formula & symmetry & lab value & functional & remark & volume [Å^3/atom] \\
\hline
beta-gallium(II) selenide & P6_3/mmc, No. 194 & volume 24.13 Å³/atom (diffraction) & PBEsol+D3(BJ) & - & 23.8 \\
CoNi & P4/mmm & - & GGA-PBEsol & - & 10.4 \\
Janus SnSSe & P3m1, No. 156 & - & PBE+D3(BJ) & - & 24.0 \\
triclinic ReMoP2As2 & P1, No. 1 & - & GGA-PBEsol & - & 15.4 \\
rhombohedral Bi2Te2S & R3m, No. 160 & Bi2Te2S (R-3m): volume 32.29 Å³/atom (diffraction) & PBE+D3(BJ) & - & 30.5 \\
LaTh3Zn2 & Fmm2 & - & r2SCAN meta-GGA & - & 27.2 \\
rhombohedral VCr3Te6 & R-3, No. 148 & - & GGA-PBE & - & 25.2 \\
orthorhombic ordered Sn0.75Ge0.25O2 & Cmmm, No. 65 & - & MACE-MPA-0 (machine-learned potential) & - & 11.8 \\
Sn3SSeTe & P3m1 & - & GGA-PBEsol & - & 26.6 \\
orthorhombic InGa2As3 & Imm2, No. 44 & - & SevenNet-0 (machine-learned potential) & - & 25.6 \\
orthorhombic antimony sulfide iodide & Pnma, No. 62 & volume 29.73 Å³/atom (diffraction) & SevenNet-0+D3(BJ) (machine-learned potential) & - & 28.9 \\
tetragonal silver thiogallate & - & volume 21.30 Å³/atom (diffraction) & PBEsol+D3 & - & 20.6 \\
tetragonal NiRuSi4 & P4/mmm, No. 123 & - & GGA-PBE & - & 14.3 \\
triclinic MgCd2ZnTe2Se2 & P1, No. 1 & - & GGA-PBE & - & 30.9 \\
1T-hafnium diselenide & - & - & rev-vdW-DF2 & - & 24.9 \\
hexagonal carbon dioxide & P6_222, No. 180 & CO2 (Pa-3): volume 14.82 Å³/atom (150 K, diffraction) & GGA-PBEsol & - & 8.1 \\
monoclinic Ba2SrPbTi4O12 & Cm, No. 8 & - & PBEsol+U & doubtful & 12.5 \\
hexagonal Y8BiSb3S6 & P-6m2, No. 187 & - & GGA-PBEsol & - & 26.6 \\
Pt2Mo-type VNi2 & - & volume 11.57 Å³/atom (diffraction) & GGA-PBEsol & - & 11.0 \\
monoclinic Cd5HgS3Te3 & Pm, No. 6 & - & Stillinger-Weber (force field) & - & 29.1 \\
LaGdPt2Bi2 & P-4m2 & - & SevenNet-0+D3(BJ) (machine-learned potential) & - & 26.1 \\
rhombohedral VWCN & R3m, No. 160 & - & GGA-PBEsol & - & 9.6 \\
HfZrC2 & P4/mmm & - & SevenNet-0 (machine-learned potential) & - & 12.9 \\
tetragonal SrCu2O2 & I4_1/amd, No. 141 & - & SevenNet-0 (machine-learned potential) & - & 15.0 \\